{"formula": "Ge2SSe2Sn2Te", "sg": "Pm", "case": "m/n superlattice, m = 2, n = 2", "xc": "LDA", "remark": "doubtful: the gap is so narrow that the bands may be inverted", "hole mass (harmonic mean over directions) [m_e]": 0.294}
{"formula": "BiSbSe2Te", "case": "ultrathin sheet, 180°-twisted bilayer, Se-on-Te stacking", "xc": "r2SCAN+D3(BJ)", "remark": "doubtful", "electron affinity [eV]": 4.5}
{"formula": "fluorite-type Cl2Sr", "xc": "LDA", "volume [Å³/atom]": 26, "observed": "volume = 28.23 Å³/atom (diffraction)"}
{"formula": "Ag2Mo4NiPt", "sg": "Pmm2", "case": "m/n superlattice, m = 2, n = 2", "xc": "PBE", "density of states within about 0.4 eV of the Fermi level [states/eV per atom]": 0.737}
{"formula": "S2W", "case": "ultrathin sheet, 180°-twisted bilayer, S-on-W stacking", "xc": "r2SCAN+rVV10", "ionization potential [eV]": 5.5}
{"formula": "Mo3Nb", "sg": "P4/mmm", "xc": "optB88-vdW", "volume [Å³/atom]": 16}
{"formula": "HfGeSi4C6", "sg": "P3m1", "case": "1 + 1 superlattice", "xc": "PBE", "density [g/cm³]": 5.142, "mean distance to the nearest neighbour [Å]": 1.928, "lattice constant a [Å]": 3.193, "lattice constant c [Å]": 15.93, "mean distance from Ge to its 4 nearest neighbours [Å]": 1.983, "mean distance from Hf to its 4 nearest neighbours [Å]": 2.122}
{"formula": "GeMgNa2O4", "sg": "C2/m", "xc": "PBE", "electron effective mass [m_e]": 0.34}